According to r²SCAN, TlAgHgTe2 in Pnma has a ΔHf of -0.23 eV per atom. According to r²SCAN, ScTeCl in Pmmn has a ΔHf of -1.85 eV per atom. As measured, BN (hexagonal, P63/mmc) has a formation enthalpy of -60.7 kcal/mol (298 K, combustion calorimetry). At the r2SCAN+D4 level, boron nitride in Cmme shows a ΔHf of -1.10 eV per atom. According to PBEsol, Zr4P3Te in P-6m2 has a ΔHf of -1.39 eV per atom. At the r²SCAN level, CsRb2LuF6 in Fm-3m shows a ΔHf of -3.45 eV per atom. Experiment gives PbO2 (plattnerite, P42/mnm) a formation enthalpy of -277.4 kJ/mol (298.15 K). At the r²SCAN level, pyrite-type lead dioxide shows a ΔHf of -0.93 eV per atom. According to PBEsol, tungsten phosphide in I41md has a ΔHf of -0.46 eV per atom. According to r2SCAN+D4, Te2SeO7 in Pnma has a ΔHf of -0.91 eV per atom. According to r²SCAN, KNaAg2Cl4 in Cmmm has a ΔHf of -1.38 eV per atom. At the r²SCAN level, CaPb2F6 in I4/mmm shows a ΔHf of -3.10 eV per atom. Experimentally, PON (alloy, I-42d) has a formation enthalpy of -371.7 kJ/mol, or -1.284 eV/atom (298 K, high-temperature solution calorimetry in sodium molybdate melt). According to r²SCAN, cristobalite-type phosphorus oxynitride in I212121 has a ΔHf of -1.28 eV per atom. At the PBE level, Hf2Ir2GeTe in P-4m2 shows a ΔHf of -0.77 eV per atom.